{"compound": "double perovskite strontium magnesium molybdate", "space_group": "#87", "method": "HSE06 hybrid DFT", "computed band gap [eV]": 3.5, "experiment": "band gap = 2.7 eV (powder, diffuse reflectance)"}
{"compound": "Ba1 Cd1 Cs2 Sb2", "space_group": "#26", "method": "HSE06 hybrid DFT", "computed band gap [eV]": 0.8}
{"compound": "Mn1 N3 Sb2 Th3", "space_group": "#129", "method": "r2SCAN meta-GGA", "computed band gap [eV]": 0.0}
{"compound": "Ca1 Hf1 O6 Sc2", "space_group": "#146", "method": "r2SCAN meta-GGA", "computed band gap [eV]": 5.1}
{"compound": "F1 Li5 O2", "space_group": "#156", "method": "HSE06 hybrid DFT", "computed band gap [eV]": 6.0}
{"compound": "As4 Mg5 Zn1", "space_group": "#156", "method": "DD-r2SCANH with spin-orbit coupling", "computed band gap [eV]": 1.5}
{"compound": "Be3As2", "space_group": "I-42d", "method": "HSE06 hybrid DFT", "computed band gap [eV]": 1.1}
{"compound": "Bi2 Cs2 Li1 Y1", "space_group": "#26", "method": "r2SCAN+rVV10", "computed band gap [eV]": 1.2}
{"compound": "F6 Fe2 Ni1", "space_group": "#12", "method": "r2SCAN+U", "computed band gap [eV]": 2.8}
{"compound": "F11 P1 Pb3", "space_group": "#12", "method": "HSE06 hybrid DFT", "computed band gap [eV]": 5.8}
{"compound": "Hg1 Li4 P2", "space_group": "#166", "method": "HSE06 hybrid DFT", "computed band gap [eV]": 1.1}
{"compound": "Cs1 N1 O1 Si1", "space_group": "#29", "method": "HSE06 hybrid DFT", "computed band gap [eV]": 3.9}
{"compound": "KNbTe2", "space_group": "P21/m", "method": "r2SCAN meta-GGA", "computed band gap [eV]": 0.0}
{"compound": "Cl6 Co1 K2 Na1", "space_group": "#12", "method": "r2SCAN+rVV10", "computed band gap [eV]": 1.8}
{"compound": "Cr1 Ga1 Mg1 S4", "space_group": "#74", "method": "r2SCAN meta-GGA", "computed band gap [eV]": 1.3}
{"compound": "Ca2 Rh3 Si5", "space_group": "#72", "method": "r2SCAN meta-GGA", "computed band gap [eV]": 0.0}
{"compound": "NaAu2Zn3", "space_group": "P6/mmm", "method": "r2SCAN meta-GGA", "computed band gap [eV]": 0.0}
{"compound": "γ-indium(III) selenide", "method": "r2SCAN+rVV10", "computed band gap [eV]": 1.5, "experiment": "band gap = 1.81 eV (γ)"}
{"compound": "Ga2 Ge4 Mo1 Tc2", "space_group": "#107", "method": "r2SCAN meta-GGA", "computed band gap [eV]": 0.0}
{"compound": "CrS (chromium(II) sulfide)", "space_group": "#129", "method": "r2SCANh", "computed band gap [eV]": 0.9}
{"compound": "K1 Li1 Te2 Zn1", "space_group": "#119", "system": "start: HSE06", "method": "GW (G0W0@HSE06)", "computed band gap [eV]": 3.1}
{"compound": "Br1 F7 Si2", "space_group": "#1", "method": "HSE06 hybrid DFT", "computed band gap [eV]": 6.7}
{"compound": "As4 Rb2 Rh3 V1", "space_group": "#132", "method": "r2SCAN+rVV10", "computed band gap [eV]": 0.0}
{"compound": "half-Heusler LiMgBi", "space_group": "F-43m", "method": "HSE06 hybrid DFT", "computed band gap [eV]": 0.7, "experiment": "band gap = 0.4 eV (antifluorite type)"}
{"compound": "Cl4 Cr1 Ti1", "space_group": "#15", "method": "r2SCAN+U+rVV10", "computed band gap [eV]": 1.1}
{"compound": "C3 N1 U2", "space_group": "#12", "method": "r2SCAN meta-GGA", "computed band gap [eV]": 0.0}
{"compound": "Br2 Cl4 Sn3", "space_group": "#38", "method": "HSE06 hybrid DFT", "computed band gap [eV]": 3.4}
{"compound": "Ga2 Mg1 Te4", "space_group": "#166", "method": "HSE06 hybrid DFT", "computed band gap [eV]": 0.6}
{"compound": "Ba1 Be2 P2", "space_group": "#139", "method": "r2SCAN+rVV10", "computed band gap [eV]": 0.4}
{"compound": "Li2 Mg1 P2 Sr1", "space_group": "#156", "method": "HSE06 hybrid DFT", "computed band gap [eV]": 2.0}
{"compound": "Bi1 Li1 Yb1", "space_group": "#62", "method": "HSE06 hybrid DFT", "computed band gap [eV]": 0.4}
{"compound": "S1 Se1 Zr1", "space_group": "#62", "method": "r2SCAN+D3", "computed band gap [eV]": 1.0, "experiment": "S1 Se1 Zr1 (alloy, P-3m1): band gap = 1.32 eV (optical absorption)"}